Computed values

We ran PBEsol on CaAl2 intermetallic (I4/mmm) (remark: without LO-TO splitting) and found that its highest phonon wavenumber at q = 0 (without LO–TO splitting) is 267 cm-1.
We ran r2SCAN on ordered Sn0.25Ge0.75 (P63mc) (-1% biaxial strain in the (0001) plane) (remark: without LO-TO splitting) and found that its highest phonon wavenumber at q = 0 (without LO–TO splitting) is 271 cm-1.
We ran MACE-MPA-0 (machine-learned potential) on PbSnO3 (Pm-3m) (on the lattice of PbTiO3) (remark: without LO-TO splitting) and found that its highest phonon wavenumber at q = 0 (without LO–TO splitting) is 802 cm-1.
When calcium stannate (Pm-3m) (on the lattice of CaTiO3) is calculated with PBEsol (remark: without LO-TO splitting), the highest phonon wavenumber at q = 0 (without LO–TO splitting) is 959 cm-1.
When ordered NiGe0.25Si0.75 (Pm) is calculated with PET-OMat-S (machine-learned potential) (remark: without LO-TO splitting), the highest phonon wavenumber at q = 0 (without LO–TO splitting) is 392 cm-1.
When cubic rubidium lead iodide is calculated with PET-MAD-S 1.6 (machine-learned potential) (remark: without LO-TO splitting), the highest phonon wavenumber at q = 0 (without LO–TO splitting) is 85 cm-1.
When LiGaTe2 (R3m) is calculated with r2SCAN (remark: without LO-TO splitting), the highest phonon wavenumber at q = 0 (without LO–TO splitting) is 384 cm-1. In experiments on LiGaTe2 (I-42d), the highest zone-centre phonon is 340 cm⁻¹ (Raman and infrared spectra).
We ran LDA on titanium disulfide (P-3m1) (+3% biaxial strain in the (0001) plane, other dimensions held) (remark: without LO-TO splitting) and found that its highest phonon wavenumber at q = 0 (without LO–TO splitting) is 356 cm-1.
We ran PET-OMat-S (machine-learned potential) on the yttrium ruthenium tin silicide YRu3SnSi (P-6m2) (remark: without LO-TO splitting) and found that its highest phonon wavenumber at q = 0 (without LO–TO splitting) is 380 cm-1.
We ran LDA on ZrTiS4 (P-3m1) (+1.2% biaxial strain in the (0001) plane) (remark: without LO-TO splitting) and found that its highest phonon wavenumber at q = 0 (without LO–TO splitting) is 366 cm-1.
When BaHg2Se7Si2 (Pc) is calculated with PET-MAD-S 1.6 (machine-learned potential) (remark: without LO-TO splitting), the highest phonon wavenumber at q = 0 (without LO–TO splitting) is 464 cm-1.
We ran SevenNet-0+D3(BJ) (machine-learned potential) on CdZnPt2F12 (P-1) (remark: without LO-TO splitting) and found that its highest phonon wavenumber at q = 0 (without LO–TO splitting) is 594 cm-1.
We ran PET-OMat-S (machine-learned potential) on CdZnSSe (P3m1) (remark: without LO-TO splitting) and found that its highest phonon wavenumber at q = 0 (without LO–TO splitting) is 278 cm-1.
When TiMoCoAl intermetallic (Pmmm) (+3% biaxial strain in the (010) plane) is calculated with PBE (remark: without LO-TO splitting), the highest phonon wavenumber at q = 0 (without LO–TO splitting) is 345 cm-1.
When chalcopyrite copper gallium telluride (I-42d) (+0.8% biaxial strain in the (001) plane) is calculated with PET-OMAD-S (machine-learned potential) (remark: without LO-TO splitting), the highest phonon wavenumber at q = 0 (without LO–TO splitting) is 200 cm-1.
We ran PBEsol on the strontium hafnium titanium oxide Sr3HfTi2O9 (P4/mmm) (remark: without LO-TO splitting) and found that its highest phonon wavenumber at q = 0 (without LO–TO splitting) is 793 cm-1.